{"compound": "rutile MgF₂", "space_group": "No. 136", "system": "+1.5% (001) biaxial strain", "method": "DFT (LDA)", "strain energy [meV/atom]": 2.287, "mean in-plane normal stress in the tension-positive convention [GPa]": 2.969}
{"compound": "PtSn4", "space_group": "Ccce", "system": "+0.75% biaxial strain in the (001) plane", "method": "MACE-MPA-0 (machine-learned potential)", "strain energy [meV/atom]": 0.898, "mean in-plane normal stress in the tension-positive convention [GPa]": 0.756}
{"compound": "wurtzite SiGe", "space_group": "P63mc", "method": "DFT-PBE", "ΔEf [eV atom⁻¹]": 0.0}
{"compound": "Cu₂In₃Sn", "space_group": "No. 38", "system": "P = 3 GPa", "method": "DFT-PBEsol", "calculated bandgap [eV]": 0.0}
{"compound": "BaSr2Sn3O9", "space_group": "P-3m1", "method": "DFT-PBEsol", "theoretical density [g cm⁻³]": 6.600, "average nearest-neighbor distance ⟨dNN⟩ [Å]": 2.200, "cell parameter a [Å]": 5.778, "lattice parameter c [Å]": 7.071, "average nearest-neighbor distance at the 6-coordinate Sn site [Å]": 2.043}
{"compound": "Cd2ZnCl6", "space_group": "C2/m", "system": "+0.8% biaxial strain in the (010) plane", "method": "PBE+D3(BJ)", "longest Cd–X distance (X = first-shell neighbor) [Å]": 2.677, "out-of-plane strain ε⊥ for the (010) orientation [%]": -0.546}
{"compound": "Sc₂InAl₂N₅", "space_group": "No. 166", "method": "DFT-PBEsol", "remark": "without LO-TO splitting", "highest phonon wavenumber at q = 0 (without LO–TO splitting) [cm^-1]": 711}
{"compound": "zinc-blende GaN", "space_group": "F-43m", "method": "hybrid DFT (HSE06)", "calculated lowest direct bandgap [eV]": 2.857, "lab value": "band gap = 3.3 eV (cubic)"}
{"compound": "B1 HfN", "system": "-1.5% (001) biaxial strain", "method": "PET-OMat-S (machine-learned potential)", "lowest ω_opt(Γ) (< 0 if imaginary) [cm^-1]": 458.7}
{"compound": "Mg₂SSe", "space_group": "No. 115", "method": "DFT-PBE", "cell volume per atom [A^3/atom]": 25}
{"compound": "TaW₂Re", "space_group": "No. 216", "method": "PET-OMat-S (machine-learned potential)", "cell volume per atom [A^3/atom]": 16}
{"compound": "Cr₂PI", "space_group": "No. 31", "system": "uniaxial [001] strain of -1%", "method": "DFT-PBE", "longest Cr–X distance (X = first-shell neighbor) [Å]": 2.460, "mean lateral strain ε_lat [%]": 0.308}
{"compound": "Ge9Si", "space_group": "I-4m2", "method": "PBE+D3(BJ)", "remark": "doubtful: the gap is so narrow that the bands may be crossed or inverted", "calculated bandgap [eV]": 0.1}
{"compound": "InGaO3", "space_group": "R32", "system": "-0.5% biaxial strain in the (11-20) plane", "method": "DFT-PBE", "strain energy [meV/atom]": 0.580, "mean in-plane normal stress in the tension-positive convention [GPa]": -1.350}
{"compound": "Bi3SbSTe5", "space_group": "P1", "method": "PET-OMat-S+D3(BJ) (machine-learned potential)", "bulk modulus B [GPa]": 36}
{"compound": "H-phase Ti₂CS", "method": "PET-OMAD-S (machine-learned potential)", "cell volume per atom [A^3/atom]": 12, "lab value": "volume = 12.49 Å³/atom (diffraction)"}
{"compound": "Ga₆AlSb₃As₄", "space_group": "No. 160", "method": "DFT-PBE", "remark": "doubtful: it includes the strain energy of another functional's geometry", "ΔEf [eV atom⁻¹]": -0.2}
{"compound": "Mg₃ZnSe₄", "space_group": "No. 156", "method": "DFT (LDA)", "elastic stiffness c13 [GPa]": 37.95, "elastic stiffness c33 [GPa]": 93.01, "elastic stiffness c44 [GPa]": 14.31, "ν_VRH": 0.355, "isotropic aggregate VP [km/s]": 4.517, "polycrystalline transverse sound velocity [km/s]": 2.141}
{"compound": "LaLuAl2O6", "space_group": "P-3m1", "system": "+0.75% biaxial strain in the (11-20) plane", "method": "HSE06@PBE", "calculated lowest direct bandgap [eV]": 5.464}
{"compound": "Mg₂CuGe", "space_group": "No. 216", "method": "DFT (r2SCAN)", "cell parameter a [Å]": 6.473, "theoretical density [g cm⁻³]": 4.527, "average nearest-neighbor distance ⟨dNN⟩ [Å]": 2.803}
{"compound": "MnFeNi₂", "space_group": "No. 47", "system": "+3.38% shear, axes [001] and [010]", "method": "DFT-PBEsol", "calculated bandgap [eV]": 0.0}
{"compound": "TiHfCN", "space_group": "No. 156", "method": "PET-OMat-S (machine-learned potential)", "cell volume per atom [A^3/atom]": 11}
{"compound": "LaZnSn", "space_group": "No. 46", "system": "uniaxial [010] strain of -1.6%", "method": "DFT-PBEsol", "near-Fermi-level density of states (DOS, window half-width ≈ 0.2 eV) [states/eV per atom]": 0.649}
{"compound": "MgBi2TiO6", "space_group": "R3", "system": "-0.8% biaxial strain in the (0001) plane", "method": "DFT (LDA)", "electron band mass [m0]": 0.89}